YOCl (space group P4/nmm), neutral chlorine vacancy, cell size N_atoms = 24
functional: DFT (LDA)
average outward displacement of the defect's nearest neighbors: -0.029 Å
maximum change in position of a host atom: 0.131 Å

2H-WSe2 (space group P63/mmc), neutral Se interstitial, under +2.4% of biaxial strain in the (0001) plane, 24-atom cell
functional: PBE0
remark: doubtful: the k-mesh, or the interpolation on it, may be too coarse
calculated largest spacing between adjacent energy levels near the Fermi level: 0.849 eV
calculated E_gap (HOMO-LUMO): 0.849 eV
net magnetic moment of the simulation cell (spin only): 0.000 Bohr magnetons
maximum atom-resolved spin moment: 0.000 Bohr magnetons
measured: undoped WSe2 (2H, P63/mmc): band gap = 1.2 eV

MoAl12 (space group Im-3)
functional: DFT (LDA)
electronic density of states near the Fermi level (within about 0.4 eV): 0.329 states/eV per atom

Al6NP2As3 (space group Cm)
functional: r2SCAN+D3(BJ)
remark: doubtful: it includes the strain energy of another functional's geometry
E_f: -0.65 eV per atom

ordered FeSn0.5Si0.5 (space group P-6m2)
functional: DFT-PBE
electronic density of states near the Fermi level (within about 0.4 eV): 0.841 states/eV per atom
spin polarization ratio near the Fermi energy: -52.40 %
maximum atom-resolved spin moment: 1.360 Bohr magnetons

InTe (space group R3m), free-standing 2D crystal, 2-layer
functional: PBE+D3(BJ)
ionization potential (IP): 5.04 eV

antifluorite Mg2Ge(311) surface, thickness t = 13.4 Å
functional: PBEsol+D3(BJ)
surface formation energy: 1.55 J/m^2

Ru2Rh4CoPtAl8 (space group I4mm)
functional: DFT-PBEsol
electronic density of states near the Fermi level (within about 0.4 eV): 0.303 states/eV per atom
spin polarization ratio near the Fermi energy: -1.52 %
maximum atom-resolved spin moment: 0.456 Bohr magnetons
mixing enthalpy with respect to P4mm RuRh2CoAl4 and P4mm RuRh2PtAl4: -1.616 meV/atom